crystal	symmetry	method	bulk modulus B0 [GPa]	lab value
ZnCd4O5	I4/mmm, No. 139	MACE-MPA-0 (machine-learned potential)	126	-
Al5PAs3Sb	R3m, No. 160	SevenNet-l3i5 (machine-learned potential)	62	-
Mg5Se2Te3	I-4m2	PET-OMAD-S+D3(BJ) (machine-learned potential)	43	-
Cd3Ta	Pm-3m, No. 221	PET-OMat-S (machine-learned potential)	99	-
PbGe	F-43m	DFT (LDA)	45	-
ScInN2	R-3m	MACE-MPA-0 (machine-learned potential)	158	-
AlN	Fm-3m	PET-OMAD-S+D3(BJ) (machine-learned potential)	266	bulk modulus 295 GPa (powder, diamond anvil cell equation of state)
W2ZnMgO8	P2, No. 3	PET-OMAD-S (machine-learned potential)	146	-
MnCo2Fe3	Cmmm, No. 65	MACE-MPA-0 (machine-learned potential)	164	-
B2 AlRh	Pm-3m	DFT-r2SCAN	215	-
La2GaAlO6	C2/m	SevenNet-0 (machine-learned potential)	165	-
W2NbC2N	P3m1, No. 156	PET-OMat-S (machine-learned potential)	352	-